Formula  Space group  Case  Method  Remark  Result  experiment
AsP  No. 164  at 4 GPa  LDA (VWN)  -  calculated E$_g$ 0.00 eV  AsP (alloy, Cmce) at ambient pressure: band gap 0.23 eV (FTIR absorption)
PtRhHf  No. 194  -  HSE06  -  average DOS within approximately ±0.2 eV of the Fermi level 0.440 states/eV per atom  -
mercury monoxide (HgO)  No. 160  -  MACE-MPA-0 (machine-learned potential)  doubtful: it relaxed to a cell whose proportions differ from the given one's by over 8%  lowest q = 0 optical phonon frequency ν$_{opt}$ (minus sign if imaginary) 13.28 1/cm  -
Zr$_4$Ti$_2$N$_3$  No. 8  on the lattice of Ti2Nb4N3  r2SCAN  -  electron-phonon coupling constant λ 0.607; average distance an electron travels between collisions at 300 K 1.882 nm  -